Computed values

formula, space group, system, theory, remark, result, experiment
rhombohedral Ga1 In1 O6 Sc2, "R3, rhombohedral", +1% biaxial strain in the (0001) plane, r²SCAN, -, lattice constant a 5.355 Å; lattice parameter c 14.07 Å; mass per unit volume 5.281 g/cm³; ⟨dNN⟩ 2.039 Å; shortest O nearest-neighbour distance 1.975 Å; first-shell O bond distance (max.) 2.298 Å, -
La-123 (Ba2LaCu3O7), -, +2% biaxial strain in the (001) plane, r²SCAN, -, lattice constant a 3.959 Å; unit cell dimension b 4.004 Å; lattice parameter c 11.58 Å; mass per unit volume 6.481 g/cm³; ⟨dNN⟩ 2.133 Å; shortest La nearest-neighbour distance 2.514 Å, "Ba2LaCu3O7 (La-123 structure, Pmmm): a = 3.923, c = 11.782 Å (X-ray diffraction, on the paper's own axes)"
In2NBr, R3m, at 1 GPa, GGA-PBEsol, -, lattice constant a 3.574 Å; lattice parameter c 24.66 Å; mass per unit volume 5.908 g/cm³; ⟨dNN⟩ 2.514 Å, -
Ti2NbMo3, Cmmm, -1.2% biaxial strain in the (001) plane, GGA-PBEsol, -, lattice constant a 3.130 Å; unit cell dimension b 4.517 Å; lattice parameter c 13.18 Å; mass per unit volume 8.493 g/cm³; ⟨dNN⟩ 2.681 Å; shortest Ti nearest-neighbour distance 2.660 Å, -
tetragonal Co1 Fe1 Li2 P2, "P-4m2, tetragonal", -0.5% biaxial strain in the (001) plane, GGA-PBE, -, lattice constant a 3.655 Å; lattice parameter c 5.853 Å; mass per unit volume 4.047 g/cm³; ⟨dNN⟩ 2.338 Å; shortest Li nearest-neighbour distance 2.598 Å; first-shell Li bond distance (max.) 2.721 Å, -
cubic Co3 N1 V1, "Pm-3m, cubic", -, GGA-PBE, -, lattice constant a 3.750 Å; mass per unit volume 7.611 g/cm³; ⟨dNN⟩ 2.030 Å; shortest N nearest-neighbour distance 1.875 Å; first-shell N bond distance (max.) 1.875 Å, -
Ge, P43212, -, GGA-PBE, -, lattice constant a 6.014 Å; lattice parameter c 7.173 Å; mass per unit volume 5.578 g/cm³; ⟨dNN⟩ 2.523 Å; shortest Ge nearest-neighbour distance 2.523 Å; first-shell Ge bond distance (max.) 2.552 Å, "a = 5.93, c = 6.98 Å (st12), density = 5880 kg/m³ (γ, tP12, metastable, decompressed from high pressure)"
GaAl2B2As5, Imm2, -, r²SCAN, -, lattice constant a 3.724 Å; unit cell dimension b 3.732 Å; lattice parameter c 27.24 Å; mass per unit volume 4.561 g/cm³; ⟨dNN⟩ 2.288 Å; shortest As nearest-neighbour distance 2.180 Å, -
AuGa3, Amm2, +3% biaxial strain in the (001) plane, GGA-PBEsol, -, lattice constant a 6.163 Å; unit cell dimension b 2.951 Å; lattice parameter c 7.944 Å; mass per unit volume 9.337 g/cm³; ⟨dNN⟩ 2.667 Å; shortest Ga nearest-neighbour distance 2.661 Å, -
tetragonal O2 Pb1 Se1 Sn1, "I4mm, tetragonal", at 6 GPa, GGA-PBEsol, -, lattice constant a 3.665 Å; lattice parameter c 12.04 Å; mass per unit volume 8.969 g/cm³; ⟨dNN⟩ 2.349 Å; shortest Sn nearest-neighbour distance 2.122 Å; first-shell Sn bond distance (max.) 2.122 Å, -
trigonal Cd1 Hg1 S1 Se1, "P3m1, trigonal", -, GGA-PBE, -, lattice constant a 4.313 Å; lattice parameter c 7.056 Å; mass per unit volume 6.194 g/cm³; ⟨dNN⟩ 2.621 Å; shortest Se nearest-neighbour distance 2.682 Å; first-shell Se bond distance (max.) 2.703 Å, -
trigonal Hg3 Mg1 S6 Zn2, "P3m1, trigonal", -1.5% uniaxial strain along [0001], GGA-PBE, -, lattice constant a 4.081 Å; lattice parameter c 19.78 Å; mass per unit volume 5.524 g/cm³; ⟨dNN⟩ 2.444 Å; shortest Zn nearest-neighbour distance 2.336 Å; first-shell Zn bond distance (max.) 2.448 Å, -
rhombohedral Cd2 Mg1 O5 Zn2, "R3m, rhombohedral", -, GGA-PBE, -, lattice constant a 3.388 Å; lattice parameter c 42.52 Å; mass per unit volume 5.422 g/cm³; ⟨dNN⟩ 2.032 Å, -
monoclinic Al2 As2 Ga1 In1 Sb2, "Pm, monoclinic", +1.2% biaxial strain in the (001) plane, r²SCAN, -, lattice constant a 7.465 Å; unit cell dimension b 4.309 Å; lattice parameter c 7.376 Å; mass per unit volume 4.693 g/cm³; ⟨dNN⟩ 2.572 Å; shortest Al nearest-neighbour distance 2.492 Å, -
Fe3Se4, C2/m, -1.6% biaxial strain in the (010) plane, GGA-PBEsol, -, lattice constant a 11.70 Å; unit cell dimension b 3.467 Å; lattice parameter c 5.848 Å; mass per unit volume 7.582 g/cm³; ⟨dNN⟩ 2.342 Å; shortest Se nearest-neighbour distance 2.316 Å, "Fe3Se4 (C2/m): b = 3.532 Å (powder, diffraction, on the paper's own axes); unstrained Fe3Se4 (monoclinic, pseudo NiAs type, C2/m): density = 6.52 g/cm³ (powder, 293 K, X-ray density from cell, neutron diffraction)"
monoclinic Ni1 Pt2 Si4 Ti1, "Pm, monoclinic", +2% uniaxial strain along [010], GGA-PBE, -, lattice constant a 5.475 Å; unit cell dimension b 3.577 Å; lattice parameter c 6.078 Å; mass per unit volume 8.496 g/cm³; ⟨dNN⟩ 2.429 Å; shortest Pt nearest-neighbour distance 2.425 Å, -
monoclinic N5 Nb4 V1, "C2/m, monoclinic", -, GGA-PBE, not the ground state, lattice constant a 10.25 Å; unit cell dimension b 3.075 Å; lattice parameter c 7.593 Å; mass per unit volume 7.829 g/cm³; ⟨dNN⟩ 2.146 Å; cell angle beta (conventional cell) 119.2 deg, -
tetragonal ordered Mg0.5Zn0.5O, "P4/mmm, tetragonal", -, GGA-PBE, -, lattice constant a 3.040 Å; lattice parameter c 4.290 Å; mass per unit volume 5.096 g/cm³; ⟨dNN⟩ 2.145 Å; shortest interatomic distance involving Zn 2.145 Å, -
Na2TaNbO6, R3, +1% biaxial strain in the (0001) plane, GGA-PBE, -, lattice constant a 5.430 Å; lattice parameter c 15.79 Å; mass per unit volume 5.137 g/cm³; ⟨dNN⟩ 2.014 Å; shortest Nb nearest-neighbour distance 1.913 Å; first-shell Nb bond distance (max.) 2.142 Å, -
KLaHfTiO6, F-43m, at 4 GPa, r²SCAN, -, lattice constant a 7.944 Å; mass per unit volume 6.630 g/cm³; ⟨dNN⟩ 2.122 Å; shortest K nearest-neighbour distance 2.809 Å; first-shell K bond distance (max.) 2.809 Å; relative change in volume ΔV/V0 -1.987 %, -
hexagonal ordered W0.125Mo0.875N, "P-6m2, hexagonal", -3% uniaxial strain along [1-100], GGA-PBEsol, -, lattice constant a 2.776 Å; lattice parameter c 22.77 Å; mass per unit volume 10.37 g/cm³; ⟨dNN⟩ 2.122 Å; shortest Mo nearest-neighbour distance 2.107 Å; first-shell Mo bond distance (max.) 2.225 Å, -
RuPdGe2, Pmn21, -, r²SCAN, -, lattice constant a 3.233 Å; unit cell dimension b 5.753 Å; lattice parameter c 6.577 Å; mass per unit volume 9.577 g/cm³; ⟨dNN⟩ 2.476 Å; shortest Pd nearest-neighbour distance 2.454 Å, -
MgZn2O3, Cmc21, -3% biaxial strain in the (001) plane, GGA-PBE, -, lattice constant a 3.198 Å; unit cell dimension b 16.53 Å; lattice parameter c 5.408 Å; mass per unit volume 4.718 g/cm³; ⟨dNN⟩ 1.970 Å; shortest Mg nearest-neighbour distance 1.961 Å, -
tetragonal Cr2 F8 In1 Li1, "I422, tetragonal", no spin, GGA-PBE, -, lattice constant a 5.037 Å; lattice parameter c 10.26 Å; mass per unit volume 4.818 g/cm³; ⟨dNN⟩ 2.161 Å, -
monoclinic Ni1 Pd2 Pt1 Si4, "Pm, monoclinic", at 3 GPa, GGA-PBEsol, -, lattice constant a 5.427 Å; unit cell dimension b 3.452 Å; lattice parameter c 5.875 Å; mass per unit volume 8.734 g/cm³; ⟨dNN⟩ 2.364 Å; shortest Pd nearest-neighbour distance 2.394 Å, -
MnP-type NiSi, "Pnma, orthorhombic", -1% biaxial strain in the (100) plane, GGA-PBE, -, lattice constant a 5.232 Å; unit cell dimension b 3.317 Å; lattice parameter c 5.566 Å; mass per unit volume 5.966 g/cm³; ⟨dNN⟩ 2.285 Å; shortest Ni nearest-neighbour distance 2.285 Å, "NiSi (Pnma): a = 5.175, b = 3.332, c = 5.609 Å (diffraction, on the paper's own axes); unstrained NiSi (orthorhombic, Pnma): density = 5.92 g/cm³ (theoretical density)"
trigonal Mo3 S7 Se1 V1, "P3m1, trigonal", -1.5% biaxial strain in the (0001) plane, rev-vdW-DF2, -, lattice constant a 3.136 Å; lattice parameter c 24.73 Å; mass per unit volume 5.064 g/cm³; ⟨dNN⟩ 2.396 Å; shortest Se nearest-neighbour distance 2.519 Å; first-shell Se bond distance (max.) 2.519 Å, -
orthorhombic Hf4 Sn1 Zr3, "Pmm2, orthorhombic", -, GGA-PBEsol, -, lattice constant a 3.192 Å; unit cell dimension b 10.07 Å; lattice parameter c 5.418 Å; mass per unit volume 10.55 g/cm³; ⟨dNN⟩ 3.079 Å; shortest Hf nearest-neighbour distance 3.053 Å, -
AuAg9InSn, P4mm, -1% uniaxial strain along [001], r²SCAN, -, lattice constant a 4.232 Å; lattice parameter c 12.16 Å; mass per unit volume 10.68 g/cm³; ⟨dNN⟩ 2.913 Å; shortest Sn nearest-neighbour distance 2.952 Å; first-shell Sn bond distance (max.) 2.993 Å, -
rhombohedral Na2 Nb1 O6 Os1, "R-3, rhombohedral", -, GGA-PBEsol, -, lattice constant a 5.464 Å; lattice parameter c 13.41 Å; mass per unit volume 6.106 g/cm³; ⟨dNN⟩ 2.045 Å, -
trigonal N2 Si1 Zn1, "P3m1, trigonal", at 3 GPa, GGA-PBE, -, lattice constant a 3.054 Å; lattice parameter c 5.244 Å; mass per unit volume 4.762 g/cm³; ⟨dNN⟩ 1.784 Å, -
monoclinic Br4 Ca1 Cd1, "P2/m, monoclinic", -1.5% uniaxial strain along [001], PBE+D3(BJ), -, lattice constant a 6.334 Å; unit cell dimension b 4.115 Å; lattice parameter c 6.965 Å; mass per unit volume 4.320 g/cm³; ⟨dNN⟩ 2.819 Å; shortest Ca nearest-neighbour distance 2.877 Å, -